First-principles data

Task: estimate the rVV10 result for C4H8I4Sn in P-421c (+1.5% biaxial strain in the (110) plane, other dimensions held).
Answer: calculated Eg^dir 2.728 eV

Q: What does HSE give for Au1 Ge1 In1 S4 in I-4?
A: The calculated Eg^dir is 2.128 eV.

Task: estimate the SCAN result for Cd1 O6 Pb2 Se1 in Fm-3m.
Answer: calculated Eg^dir 0.902 eV

Task: estimate the HSE result for Cd2 Cu4 Hf1 S8 Sn1 in Amm2 (uniaxial [100] strain of +1.6%).
Answer: calculated Eg^dir 1.648 eV, elastic strain energy 1.088 meV/atom and uniaxial stress σ (positive in tension) 1.117 GPa

Task: estimate the HSE06+D3(BJ) result for C10H8BrN3O2 in P2_1/m.
Answer: calculated Eg^dir 3.339 eV

Q: What does DFT-LDA give for C14H12O8S4 in P-1 (uniaxial [001] strain of -1%)?
A: The calculated Eg^dir is 0.730 eV.

Task: estimate the GGA-PBEsol result for Ge1 O3 Si1 in P2/c (using the SnSiO3 cell parameters).
Answer: calculated Eg^dir 3.424 eV

Task: estimate the r²SCANh result for Ge1 Hf1 O4 in Cmmm (biaxially strained by -2.4% in the (100) plane).
Answer: calculated Eg^dir 3.302 eV and median optical transition energy E_med 11.79 eV

Task: estimate the B1WC result for Cd1 Pb3 Te4 in Amm2.
Answer: calculated Eg^dir 1.339 eV

Q: What does HSE give for Cd3 Se1 Te2 in C222 (remark: doubtful)?
A: The calculated Eg^dir is 1.034 eV.

Q: What does HSE give for Be1 Fe1 Si1 in I4mm (using the BeOsSi cell parameters)?
A: The calculated Eg^dir is 1.836 eV.

Task: estimate the SCAN+rVV10 result for alpha-cristobalite GeO2 in P4_12_12 (uniaxial [100] strain of +2%).
Answer: calculated Eg^dir 4.020 eV
As measured, unstrained GeO2 (rutile, P42/mnm) has a band gap of 4.68 eV (10 K, optical absorption).

Task: estimate the rev-vdW-DF2 result for Al1 Ga3 S1 Se3 in P3m1 (P = 1.5 GPa).
Answer: calculated Eg^dir 1.066 eV

Q: What does HSE give for Mo3 O16 W1 Zr2 in P1 (biaxially strained by -0.5% in the (001) plane)?
A: The calculated Eg^dir is 4.473 eV.

Task: estimate the r²SCAN result for layered perovskite Sr2Nb2O7 in Cmc2_1 (uniaxial [001] strain of -2.4%).
Answer: calculated Eg^dir 3.159 eV
In experiments on unstrained Sr2Nb2O7 (layered perovskite, Cmc21), the band gap is 3.87 eV (powder, UV-vis diffuse reflectance spectroscopy).

Task: estimate the AM05 result for As2 Bi1 Cd4 K4 Sb1 in I4mm (biaxially strained by -2.4% in the (110) plane) (remark: doubtful: the gap is so narrow that the bands may be crossed or inverted).
Answer: calculated Eg^dir 0.057 eV